Simulation summary

According to HSE06, InCrO3 in Pna21 (spins ferromagnetic) has a calculated electronic band gap of 3.02 eV.
At the PBE level, gamma-triphosphorus pentanitride in Imm2 (-2.4% biaxial strain parallel to (001)) shows a calculated electronic band gap of 2.62 eV. Experimentally, P3N5 (amorphous) has an optical gap of 5.1 eV (film, approximate value).
According to PBEsol+SOC, tetragonal Cd$_{2}$SSe in P4/mmm has a calculated electronic band gap of 0.00 eV.
According to PBE, orthorhombic Pt$_{4}$GeSi$_{3}$ in Pmc2$_{1}$ (ε_[010] = -1%, uniaxial) has a calculated electronic band gap of 0.00 eV.
According to PBEsol0, ScAlO3 in R-3c (at 10 GPa) has a calculated electronic band gap of 6.61 eV.
According to HSEsol, Al2 Ga1 In1 N4 in #156 (biaxially strained by +2% in the (0001) plane, cell otherwise fixed) has a calculated electronic band gap of 2.22 eV.
According to HSE06, Janus SnSSe (P = 2 GPa) has a calculated electronic band gap of 1.14 eV. As measured, SnSSe (alloy, P-3m1) has a band gap of 1.59 eV (nanostructure, diffuse reflectance).
According to RPBE+D4, cubic gallium(III) phosphide (GaP) in F$\bar{4}$3m (constrained to the GaAs lattice) has a calculated electronic band gap of 1.19 eV. Experiment gives GaP (F-43m) a band gap of 2.3 eV (p-type).
At the PBE0@PBE level, monoclinic Cd$_{3}$Zn$_{3}$S$_{5}$Se in Cm (+1% biaxial strain parallel to (001)) shows a calculated electronic band gap of 3.05 eV.
According to HSEsol, cubic NaCaIn$_{3}$P$_{4}$ in P$\bar{4}$3m has a calculated electronic band gap of 1.07 eV.
According to HSEsol, a sheet of Sn$_{2}$Pt$_{2}$S$_{4}$Te$_{3}$Se (remark: doubtful: the gap is so narrow that the bands may be crossed or inverted) has a calculated electronic band gap of 0.07 eV.
According to WC, Pb2CdS3 in P-3m1 (on the lattice of Pb2ZnS3) has a calculated electronic band gap of 0.30 eV.